First-principles data

Q: What does PET-OMat-S (machine-learned potential) give for Ni6Ru3WMo2 [C2/m, monoclinic]?
A: The lowest q = 0 optical phonon frequency ν_opt (minus sign if imaginary) is 79.94 cm^-1.

Q: What does GGA-PBEsol give for ordered BeZn1.5Cd0.5SeTe2 [C2, monoclinic] (+2% axial strain in the [100] direction)?
A: The lowest q = 0 optical phonon frequency ν_opt (minus sign if imaginary) is 44.19 cm^-1.

Task: estimate the SevenNet-0 (machine-learned potential) result for Sr2CaMg3 [P4/mmm].
Answer: lowest q = 0 optical phonon frequency ν_opt (minus sign if imaginary) 58.73 cm^-1

Q: What does r²SCAN+rVV10 give for NiPdGe [P4/nmm, tetragonal]?
A: The electronic density of states near the Fermi level (within about 0.2 eV) is 0.160 states/eV per atom.

Task: estimate the r²SCAN result for Al4AsS3 [I4/mmm, tetragonal] (uniaxial ε_[001] = +3.6%, ε_⊥ = 0).
Answer: average nearest-neighbor distance 2.588 Å, shortest S nearest-neighbour distance 2.588 Å and largest S–ligand distance in the first coordination shell 2.707 Å

Task: estimate the SevenNet-l3i5 (machine-learned potential) result for AlFeCo2 [Fm-3m, cubic] (-3.6% axial strain in the [001] direction).
Answer: energy relative to the unstrained structure 2.166 meV per atom and uniaxial stress σ (positive in tension) -1.903 GPa

Task: estimate the GGA-PBEsol result for Au5Ge [P-1, triclinic] (remark: doubtful: the k-mesh, or the interpolation on it, may be too coarse).
Answer: unit-cell parameter a 3.958 Å, cell parameter along the b axis 5.056 Å and lattice constant c 5.925 Å

Q: What does HSEsol give for SnPbO3 [R-3, rhombohedral] (at 9 GPa)?
A: The calculated band gap is 3.39 eV.
Measurements on SnPbO3 (Fd-3m) at ambient pressure find a band gap of 2.8 eV (powder, UV-vis diffuse reflectance).

Task: estimate the HSE06+D3(BJ) result for Pt3ZrS3Se5 [Pm, monoclinic].
Answer: calculated band gap 0.40 eV

Q: What does SevenNet-l3i5 (machine-learned potential) give for Al2Ga2N3P [P3m1, trigonal]?
A: The C44 is 26.52 GPa, the ν_VRH is 0.358, the theoretical Vickers hardness (H_v, empirical model) is 5.923 GPa, the isotropic aggregate V_P is 6.381 km/s, the transverse sound velocity v_t of the polycrystalline aggregate is 3.003 km/s and the Debye characteristic temperature from elastic data is 431.2 K.

Task: estimate the HISS result for Sr2LaNbO6 [C2/m] (on the lattice of Ba2LaNbO6).
Answer: calculated band gap 5.30 eV

Task: estimate the GGA-PBEsol result for AlBiS3 [P21/m, monoclinic].
Answer: effective mass of electrons 0.38 m_0

Task: estimate the HSE12s result for CuY2La [P4mm, tetragonal].
Answer: mean atomic volume 29.6 Å3/atom

Q: What does r²SCAN give for ZnPtSr2 [R3m, rhombohedral]?
A: The mean atomic volume is 33.2 Å3/atom.

Task: estimate the HSE result for RaSe [Fm-3m, cubic] (cell parameters taken from RaTe).
Answer: calculated smallest direct gap 2.637 eV

Q: What does HSE give for AuKRbAs [Ama2, orthorhombic] (at 3 GPa)?
A: The calculated smallest direct gap is 1.611 eV.